Simulation summary

CoCu2Ga (P4mm, #99) by PBEsol -> volumetric mass density 9.158 g cm⁻³, mean distance to the closest neighbouring atom 2.431 Å, a 2.924 Å, c lattice constant 5.423 Å, avg. NN distance at the Ga site (14 neighbors) 2.639 Å
AlB3N4 (C2/m, #12), external pressure of 2 GPa by GFN1-xTB (tight binding) (remark: doubtful: it relaxed to a cell whose proportions differ from the given one's by over 8%) -> average volume per atom 10.0 Å³/atom
hexagonal Gd2O3 (P-3m1, #164) by PBE -> average volume per atom 14.5 Å³/atom [measured: Gd2O3 (Ia-3): volume = 15.70 Å³/atom (diffraction)]
Al3NAs2 (Imm2, #44) by revPBE -> average volume per atom 18.7 Å³/atom
3R-CaSi2 (R-3m, #166), biaxially strained by -1.2% in the (0001) plane by PBEsol -> average DOS within approximately ±0.2 eV of the Fermi level 0.244 states/eV per atom, average band velocity magnitude at EF 4.084 10⁵ m/s, strain energy 3.267 meV/atom, mean in-plane stress (negative in compression) -2.075 GPa
KHfPBr2 (P-6m2, #187) by PBEsol -> wavenumber of the lowest-lying optical phonon at the Brillouin zone centre (negative if imaginary) 54.90 cm^-1
Y8CoIn3 (P63mc, #186) by PBE -> net spin moment 0.00 μ_B/atom
TiN, -0.75% [110] uniaxial strain by PBE -> average volume per atom 9.6 Å³/atom [measured: unstrained TiN (Fm-3m): volume = 9.51 Å³/atom (diffraction)]
NbMn2Al (Fm-3m) by LAK -> net spin moment 1.39 μ_B/atom
HfTi6C7 (R-3m, #166), biaxially strained by -3% in the (0001) plane by PBE -> average DOS within approximately ±0.4 eV of the Fermi level 0.163 states/eV per atom, strain energy 33.69 meV/atom, mean in-plane stress (negative in compression) -17.65 GPa
HfMoN2 (P-3m1, #164) by LDA -> ΔHf -1.29 eV atom⁻¹
NiCo2Si (Fm-3m, #225) by PET-OMat-S (machine-learned potential) (remark: doubtful: the cell is unstable against strain in DFT) -> Hill shear modulus 46.85 GPa, VRH-averaged elastic modulus E 131.2 GPa, elastic tensor component C11 227.3 GPa, elastic tensor component C12 217.4 GPa, elastic tensor component C44 133.4 GPa, νH 0.401
Nb2S3Se (R3m, #160) by PBE+D3(BJ) -> volumetric mass density 5.237 g cm⁻³, mean distance to the closest neighbouring atom 2.485 Å, a 3.329 Å, c lattice constant 35.77 Å, avg. NN distance at the Nb site (6 neighbors) 2.498 Å
Zr2GeSiO8 (I-4, #82), -1.2% [001] uniaxial strain by MACE-MPA-0 (machine-learned potential) -> average volume per atom 10.5 Å³/atom
Sn2GeSiO8 (Cmm2), +3% biaxial strain in the (010) plane by PBEsol -> average volume per atom 10.9 Å³/atom
Mg4SnGeSi2O12 (P1, #1), biaxially strained by +1% in the (100) plane by PBEsol -> a 5.440 Å, cell parameter along the b axis 6.924 Å, c lattice constant 7.021 Å, volumetric mass density 3.698 g cm⁻³, mean distance to the closest neighbouring atom 1.777 Å, shortest bond length from Si to its first coordination sphere 1.627 Å
YSc2AlN4 (I4/mmm), +2% uniaxial strain along [100] by LAK -> me* 0.32 m0
LuY2Ni3Sb3 (P3m1, #156), +1% [11-20] uniaxial strain by r2SCAN -> computed bandgap 0.30 eV
YLuAl2O6 (P21/c) by r2SCAN -> a 8.765 Å, cell parameter along the b axis 5.224 Å, c lattice constant 5.265 Å, volumetric mass density 5.704 g cm⁻³, mean distance to the closest neighbouring atom 1.845 Å, ∠(a, c) of the conventional cell 91.56 °
Hf2Ti2S4TeSe3, sheet by LDA (remark: doubtful) -> workfunction 5.60 eV
K2Fe2As2O9 (P-1, #2) by r2SCAN -> net spin moment 0.00 μ_B/atom
C15 Au2Na by PBE -> average volume per atom 20.8 Å³/atom [measured: volume = 20.16 Å³/atom (diffraction)]
Mg3SeTe2 (I-4m2, #119) by PBEsol -> elastic tensor component C13 34.85 GPa, elastic tensor component C33 46.66 GPa, elastic tensor component C44 17.62 GPa, νH 0.357, longitudinal wave velocity of the polycrystalline aggregate 3.930 km s⁻¹, shear sound speed (polycrystalline) 1.851 km s⁻¹
Ge7Si (Cmm2, #35), +2% biaxial (001) strain at constant perpendicular cell length by r2SCAN -> strain energy 9.770 meV/atom, mean in-plane stress (negative in compression) 3.527 GPa